| formula | space group | system | method | remark | result | observed |
|---|---|---|---|---|---|---|
| SbPS4 | P-1, No. 2 | - | r2SCAN+rVV10 | - | bulk modulus 16 GPa | - |
| columbite MnNb2O6 | - | - | r2SCAN+rVV10, for its lowest face | - | surface energy 1.17 J/m²; ionisation energy of the face 5.72 eV | - |
| Ga2SiS | I-42d | Zn on Ga's site | the study of a defect (r2SCAN, against HSE06's band edges) | - | defect's formation energy in mid-gap, under the growth that favours it 0.73 eV | - |
| HoTaN2 | P6_3/mmc, No. 194 | neutral N vacancy | r²SCAN | 4f moments left out | change of the net moment by a vacancy 0.81 μB | - |
| Sc4TaN5 | C2/m | (31-2) surface | r2SCAN+rVV10 | - | work function 2.2 eV | - |
| CrAsO4 | Pnma | - | r2SCAN+U | the magnetic order is undecided | largest atomic moment 2.41 μB; magnetisation 0.52 T; lead of parallel spins over the best other order 0.0 meV per magnetic atom | - |
| (114) Lu2CoGa4Ge2 surface | I4/mmm, No. 139 | no spin | r²SCAN | - | surface energy 1.2 J/m2 | - |
| CdZnSeS | R3m, No. 160 | - | HSE06+D3 | - | theoretical least direct gap 2.29 eV; theoretical band gap with spin-orbit coupling 2.20 eV; density 5.15 g/cm³; energy above competing phases 34 meV/atom | Cd0.5Zn0.5S0.5Se0.5 (wurtzite, P63mc): band gap = 2.45 eV (film, 300 K, optical transmission), band gap = 2.43 eV (film, 300 K, optical transmission) |
| YPdSn | Pnma | - | r²SCAN | - | formation energy -1.0 eV/atom | - |
| kotulskite (PdTe) | - | (10-10) surface | RPBE | - | adsorption energy of H by RPBE 0.25 eV; adsorption energy of S by RPBE 0.63 eV; adsorption energy of H less that of S by RPBE -0.38 eV | - |
| WFeB | Pnma, No. 62 | - | r²SCAN | - | bulk modulus 286 GPa | - |
| Ni2CrSe4 | C2/m, No. 12 | - | r²SCAN | - | largest atomic moment 2.78 μB; magnetisation 0.00 T; size of the spin polarisation at Fermi level 0.00 % | - |
| ScTi4N6 | Cmcm, No. 63 | dilute-limit Mg incorporation | r²SCAN | - | heat of solution of Mg -2.08 eV; heat of solution of Mg at saturation 0.20 eV; change of volume by one atom of Mg 0.2 Å³ | - |
| (100) pyrite-type RhTe2 surface | - | - | r²SCAN | - | work function 4.6 eV | - |
| Co4Cd | I4/m, No. 87 | - | r²SCAN | - | volume 13 Å³/atom | - |
| LiSiBO4 | I-4, No. 82 | - | r2SCAN+rVV10 | - | shear modulus 77 GPa; Young's modulus 188 GPa | - |
| ZnTiNb2O8 | C2/c, No. 15 | - | HSE | - | theoretical band gap 4.5 eV | - |
| MgZn2S3 | Cmc2_1, No. 36 | - | r2SCAN+rVV10 | - | density 3.41 g/cm³; energy above competing phases 28 meV/atom; cohesive energy 3.59 eV/atom | - |
| Ca2Bi2O5 | P-1, No. 2 | P substituting for Bi | r2SCAN, against HSE06's band edges | - | defect's donor level, below the conduction-band bottom 1.18 eV; defect's acceptor level, above the valence-band top 2.97 eV; defect's deepest level, from the nearer band edge 1.18 eV | - |
| (02-21) YScO2 surface | R-3m, No. 166 | - | r2SCAN+rVV10 | - | work function 2.9 eV | - |
| (211) double perovskite Ba2InNbO6 surface | - | - | r2SCAN+rVV10 | - | surface energy 1.6 J/m2 | - |
| TbFe6Sn6 | Cmcm, No. 63 | - | r²SCAN | - | bulk modulus 105 GPa | - |
| La4N3S | R-3m, No. 166 | - | HSE | - | volume 20 Å³/atom | - |
| BaAl2Te2Se2 | Cccm, No. 66 | - | r2SCAN (on a learned potential's structures, which DFT didn't relax again where its forces were small, with any size correction from that potential's own relaxations) | - | migration barrier for interstitial He along the easiest path 0.78 eV | - |